compound	symmetry	case	functional	remark	result	experiment
dithorium trisulfide (Th2S3)	Pnma	-	r2SCAN0	-	mean atomic volume 23 Å³ per atom	volume 23.61 Å³/atom (diffraction)
Be3Mn4Si3O12S	P-43n	-	rev-vdW-DF2	-	mean atomic volume 12 Å³ per atom	volume 12.14 Å³/atom (diffraction)
mercury(II) telluride (HgTe)	F-43m	-	PBEsol	without LO-TO splitting	ω_max(Γ) 109 cm-1	HgTe (zinc blende, F-43m): highest zone-centre phonon 116 cm⁻¹ (film, 1.5 K, resonant Raman scattering)
Pb2V2O5(SeO3)2	P-1	on the r2SCAN structure	LC-ωPBE	-	calculated E_g^dir 8.94 eV	-
zirconium tungstate (ZrW2O8)	P213	on the r2SCAN structure	PBE0	-	calculated E_g^dir 6.04 eV	band gap 4.0 eV (powder)
Ta4AlC3 MAX phase	-	-	revPBE+D3	without LO-TO splitting	ω_max(Γ) 739 cm-1	highest zone-centre phonon 685 cm⁻¹ (α, highest Raman-active mode, E1g, Raman spectroscopy)
Y5Pb3	P63/mcm	-	r2SCAN+D3	-	magnetic moment per atom 0.0 μB per atom	-
lead tetraborate (PbB4O7)	Pmn21	-	LDA	-	mean atomic volume 8 Å³ per atom	volume 8.58 Å³/atom (293 K, diffraction)
rock salt sodium fluoride	Fm-3m	-	HSE06+D3	-	mean atomic volume 12 Å³ per atom	volume 12.44 Å³/atom (303 K, diffraction)
calcium boride (CaB6)	Pm-3m	-	PBE	-	unit-cell parameter a 4.147 Å	a = 4.148 Å (CaB6 type, X-ray diffraction)
cubic potassium metatantalate	-	-	PBE0	the highest of several	zone-center LO phonon frequency 808 cm-1	-
Ti2CS	P63/mmc	-	revPBE+D3	-	polycrystalline shear modulus G 155 GPa; isotropic modulus of elasticity E 370 GPa; polycrystalline Poisson's ratio ν 0.195; elastic tensor component C11 367 GPa; elastic tensor component C12 105 GPa; elastic tensor component C13 120 GPa	shear modulus 125 GPa (211 MAX phase), Young's modulus 290 GPa (211 MAX phase), Poisson's ratio 0.16 (ultrasonic pulse-echo sound velocities)
beta-MgMoO4	C2/m	-	PBE0	-	unit-cell parameter a 10.299 Å; unit-cell edge length b 9.309 Å; c 7.028 Å; β angle 106.67 °	-
RhSn2	I4/mcm	-	PET-OMat (a learned potential that was trained on PBE), at its own relaxed structure and not DFT's	-	mean atomic volume 20 Å³ per atom	volume 19.25 Å³/atom (diffraction)
alpha-stannous selenide	-	-	r2SCAN	-	ΔE_f -0.5 eV atom⁻¹	formation enthalpy -88.7 kJ/mol
LaVI5O16	P21/c	-	r2SCAN+D3	-	ΔE_f -1.1 eV atom⁻¹	-
CaZn2P2	P-3m1	-	rVV10	-	ΔE_f -0.7 eV atom⁻¹	-
chromium tetraphosphide (CrP4)	C2/c	-	r2SCAN0	in its own antiferromagnetic order	magnetic moment per atom 0.0 μB per atom	-
dirhodium trisulfide (Rh2S3)	Pbcn	-	vdW-DF-cx	-	calculated E_g^dir 0.24 eV	band gap 0.8 eV (300 K, thermal activation)
C14 Laves phase TaFe2	-	-	r2SCAN0	-	m_spin(Ta) 0.62 μ_B; m_spin(Fe) 3.20 μ_B	-
BaFe12O19	P63/mmc	on the r2SCAN+U structure	HSE06	-	calculated bandgap 2.7 eV	-
tetragonal perovskite lead(II) titanate	-	-	SCAN	-	calculated E_g^dir 3.09 eV	-
Ni2SiO4	Fd-3m	-	rVV10	-	unit-cell parameter a 8.157 Å	a = 8.02 Å (spinel, high-pressure phase)
orthorhombic lithium indium disulfide	-	-	B3LYP	-	ΔE_f -1.2 eV atom⁻¹	-